Benchmark for C4H12F2Ga2N2O8P2 (P-1)

### Volume
| source | value | notes |
|---|---|---|
| r2SCAN+rVV10 | 8.44 Å³/atom | calculated |
| lab | 8.72 Å³/atom | 293 K, diffraction |